compound & symmetry & case & functional & remark & volume per atom [Å³/atom] & experimental value \\
\hline
ScBiMn$_2$O$_6$ & R3 & - & PET-OMat-S (machine-learned potential) & - & 12.2 & - \\
TiWO$_4$ & I$\bar{4}$m2 & -2.25% (001) biaxial strain & PET-MAD-S 1.6 (machine-learned potential) & - & 10.8 & - \\
EuCo2Ge2 & I4/mmm & - & PBE & - & 16.7 & - \\
ordered Mo$_{0.5}$W$_{0.5}$O$_3$ & Amm2 & -0.8% (001) biaxial strain & PBEsol & - & 13.9 & - \\
CrRe & Pm-3m & at 16 GPa & MACE-MPA-0 (machine-learned potential) & - & 12.8 & - \\
Fe & Fm-3m & - & PBEsol & doubtful & 10.0 & volume 11.58 Å³/atom (diffraction) \\
GdV$_6$Ge$_4$Si$_2$ & P6/mmm & - & PBE+U & - & 15.4 & - \\
TiVO$_4$ & P2$_1$/m & -3% strain applied along the [010] axis & MACE-MPA-0+D3(BJ) (machine-learned potential) & - & 16.3 & - \\
Nb4MnAs & P4/mcc & - & PBE & - & 16.9 & - \\
indium fluoride (InF$_3$) & R$\bar{3}$c & at p = 4 GPa & r2SCAN & - & 13.1 & InF3 (R-3c) at ambient pressure: volume 15.19 Å³/atom (diffraction) \\
ordered Sn$_{1.5}$Ge$_{1.5}$N$_4$ & P$\bar{6}$ & +3% (0001) biaxial strain & PET-MAD-S 1.6 (machine-learned potential) & - & 15.1 & - \\
InGaAl2N4 & Cm & -1% biaxial strain in the (001) plane & PBE & - & 12.1 & - \\